Simulation summary

Task: estimate the r2SCAN result for SrV3NSe4 (space group Pmmn).
Answer: density 5.22 g/cm3, formation energy with respect to competing phases 84 meV atom⁻¹ and cohesive energy Ec 4.71 eV per atom

Q: What does r²SCAN+U+rVV10 give for FeZrF7 (space group C2/m)?
A: The density is 4.10 g/cm3 and the formation energy with respect to competing phases is 14 meV atom⁻¹.

Q: What does PBEsol give for Fe₂CuAl₃ (space group P4/mmm)?
A: The volume per atom is 11.9 Å3/atom.

Task: estimate the r2SCAN result for double perovskite Ba₂ZnUO₆.
Answer: heat of formation -3.02 eV per atom

Q: What does r2SCAN give for VMo (space group Fd3̄m)?
A: The heat of formation is -0.11 eV per atom.

Task: estimate the r2SCAN result for Ti₂SiO₆ (space group P1̄).
Answer: heat of formation -3.15 eV per atom

Task: estimate the r2SCAN result for ordered NiGe₀.₇₅Si₀.₂₅ (space group P2₁/m).
Answer: density 7.71 g/cm3, formation energy with respect to competing phases 21 meV atom⁻¹, cohesive energy Ec 4.67 eV per atom and electronic density of states at the Fermi level N(EF) 0.27 per eV per atom

Task: estimate the r2SCAN result for Cr₈GaGe₃C₄ (space group Pmm2).
Answer: rigidity modulus 83 GPa and Young modulus 211 GPa

Q: What does r²SCAN+rVV10 give for Tl₂TeO₆ (space group P2₁2₁2₁)?
A: The bulk modulus K is 137 GPa.

Task: estimate the r²SCAN+rVV10 result for Ti₂Ta₃Nb₄WS₁₆ (space group P6̄m2).
Answer: volume per atom 18.1 Å3/atom

Task: estimate the r2SCAN result for Na2Fe2Ru2O9 (space group P-3c1).
Answer: volume per atom 10.7 Å3/atom

Task: estimate the r2SCAN result for Sr5VSb4 (space group P-6m2).
Answer: magnetic moment 0.00 Bohr magnetons per atom

Q: What does r²SCAN+rVV10 give for SrCoMoN₃ (space group P1̄)?
A: The theoretical Eg is 0.45 eV.

Task: estimate the r2SCAN result for Al₂SiO₅ (space group C2/c).
Answer: volume per atom 9.1 Å3/atom
In the lab, Al2SiO5 (P-1) shows a volume of 9.19 Å³/atom (diffraction).

Q: What does r²SCAN+rVV10 give for CuMnOSe (space group P1̄) (remark: the magnetic order is undecided)?
A: The magnetic moment is 0.00 Bohr magnetons per atom.

Q: What does HSE06 give for MgZr₃O₄N₂ (space group P1)?
A: The theoretical min. direct gap is 4.18 eV.

Task: estimate the r2SCAN result for BaSnRuO₅ (space group R3m).
Answer: magnetic moment 0.04 Bohr magnetons per atom

Q: What does r²SCAN+rVV10 give for Ag₂Hg₂GeO₅ (space group C2)?
A: The density is 8.53 g/cm3, the formation energy with respect to competing phases is 26 meV atom⁻¹ and the cohesive energy Ec is 3.39 eV per atom.

Q: What does HSE06 give for ZrO₂ (space group C2/c)?
A: The theoretical Eg is 5.77 eV.
When ZrO2 (phase not stated) is measured, the band gap is 6.0 eV (298 K).

Task: estimate the PBEsol result for LuCo2Tl (space group Pmma).
Answer: density 12.13 g/cm3 and electronic density of states at the Fermi level N(EF) 1.29 per eV per atom

Task: estimate the r2SCAN result for Ir₄Ge₃ (space group P2₁/m) (without spin polarization).
Answer: density 15.05 g/cm3, cohesive energy Ec 5.92 eV per atom and electronic density of states at the Fermi level N(EF) 0.585 per eV per atom

Q: What does r²SCAN+rVV10 give for PtWSe4 (space group P42/mcm)?
A: The heat of formation is -0.27 eV per atom.

Task: estimate the r2SCAN result for Li₂MgHfO₄ (space group I4̄m2).
Answer: density 5.95 g/cm3, formation energy with respect to competing phases 13 meV atom⁻¹ and cohesive energy Ec 5.81 eV per atom

Q: What does r²SCAN+rVV10 give for VSbP (space group Pmn21)?
A: The maximum on-site magnetic moment is 1.56 μ_B, the magnetisation μ0M is 0.35 T, the unsigned degree of spin polarisation at EF is 68 % and the min(E_non-FM) − EFM is 22 meV per magnetic atom.